First-principles data

formula, symmetry, system, method, remark, result, expt.
TiPd2Zn, I4/mmm, -, r²SCAN+rVV10, "doubtful: the average over energy may be far from the value at the Fermi level itself, and can even change the other way", density of states N(E) averaged over approximately E_F ± 0.4 eV 0.703 states/eV per atom, -
TiNbSb, I4mm, "(100) surface, 7.0 Å film", PET-MAD-S 1.6 (machine-learned potential), -, surface energy 1.87 J m⁻², -
Ta3W2Ru, No. 123, -, PET-OMAD-S (machine-learned potential), -, volume 16.2 Å³/atom, -
Ca4IrO6, No. 167, -, HSE06, -, theoretical largest eigenvalue gap in the neighborhood of the Fermi level 2.706 eV; theoretical electronic gap between occupied and empty levels 0.988 eV; largest single-site spin moment (m_max) 0.688 μ_B, "ordered moment 0.42 μB (for Ir, 4 K, neutron powder diffraction)"
Ga3AlN3As, No. 6, "neutral native As interstitial (As(i)), 32 atoms per supercell, pure elements as reference", PBEsol, -, defect formation enthalpy ΔH_f 3.58 eV, -
Ti5Ta3C4, R3m, -, HSE06, -, density of states N(E) averaged over approximately E_F ± 0.4 eV 0.443 states/eV per atom, -
Ta6Mo5Co, No. 71, -, MACE-MPA-0 (machine-learned potential), -, volume 16.5 Å³/atom, -
Ni12ZnSb3, P4/mmm, -, SevenNet-0 (machine-learned potential), -, elastic stiffness constant C44 57.42 GPa; Poisson's ratio ν_H in the Hill approximation 0.377, -
Pd5HgP, No. 123, "neutral Hg vacancy (V(Hg)), 28-atom simulation cell", r2SCAN, -, density of states N(E) averaged over approximately E_F ± 0.4 eV 0.480 states/eV per atom, -
BaVRuO6(11-20), No. 149, 5.1 Å slab, HSE06, not the ground state, electron affinity (EA) 4.12 eV, -
purple plague (AuAl2), -, "Au-site Ag (Ag(Au)), 1/8 substitution", r2SCAN, -, density of states N(E) averaged over approximately E_F ± 0.4 eV 0.286 states/eV per atom, -
KFeO3, No. 166, -, PBEsol, -, theoretical electronic band gap 0.00 eV, -
Na2LiPSe4(100), No. 82, 3.6 Å slab, PBEsol+D3(BJ), -, IP 5.46 eV, -
Ti5TaAl6, Cmmm, "neutral Ti vacancy (next to 8 Al and 4 Ti), 36-atom cell, from the pure elements", optB88-vdW, doubtful: it includes the strain energy of another functional's geometry, defect formation enthalpy ΔH_f 1.79 eV, -
IrPtNi2Al4, No. 8, "Ni-site Cu (Cu(Ni)) (next to 8 Al, 4 Ir, 1 Ni and 1 Pt), 1/8 substitution", PBEsol, -, density of states N(E) averaged over approximately E_F ± 0.4 eV 0.413 states/eV per atom, -
La8PtAu2, -, "(110) film, about 10 Å thick (on the ordered crystal's own axes)", HISS, -, theoretical electronic band gap 0.00 eV, -
In5N2PAs2, No. 8, "neutral As vacancy (V(As)) (site 1 of 2), 30-atom simulation cell", HSE06, -, density of states N(E) averaged over approximately E_F ± 0.4 eV 0.107 states/eV per atom, -
SnPt4Se10, No. 164, -, GFN1-xTB (tight binding), -, density of states N(E) averaged over approximately E_F ± 0.4 eV 0.454 states/eV per atom, -
YCuOSe, P4/nmm, -, mBEEF, -, conduction-band effective mass 0.29 m_e, -
RuIrCu3Al5, Cm, -, HSE03, -, volume 14.2 Å³/atom, -
RbScO2, I-42d, "(110) surface, 10.5 Å film", LDA, -, IP 4.63 eV, -
Ca5SbP2, No. 69, "P-site Bi (Bi(P)), 1/8 substitution", LDA, -, substitution energy 1.14 eV, -
Li2ZnSiSeSTe2, No. 1, -, PBEsol, -, total (electronic + ionic) dielectric constant 9.3, -
Mn2Ta2O7, No. 12, -, HSE06, not the ground state, volume 14.4 Å³/atom, -